Computed values

[LDA] hcp Cu in P63/mmc: average DOS within approximately ±0.2 eV of the Fermi level = 0.315 states/eV per atom, mean Fermi speed = 9.731 10⁵ m/s, structural energy difference relative to the I4/mmm form = -32.16 meV/atom
[PET-OMat-S (machine-learned potential)] Ta2NbVSi2 in P3m1, no. 156: second-order elastic constant C44 = 66.34 GPa, Poisson's ratio from the Hill-averaged bulk and shear moduli = 0.394, aggregate compressional wave velocity VP = 4.747 km/s, shear sound speed (polycrystalline) = 1.988 km/s, Debye temperature derived from elastic moduli = 261.0 K
[PBE+D3(BJ)] orthorhombic arsenic, pressure: 2 GPa: atomic volume = 21 Å^3/atom [observed: As (Cmce) at ambient pressure: volume 22.13 Å³/atom (diffraction)]
[PET-OMAD-S (machine-learned potential)] Al2PAs in F-43m: ΔEf = -0.5 eV atom⁻¹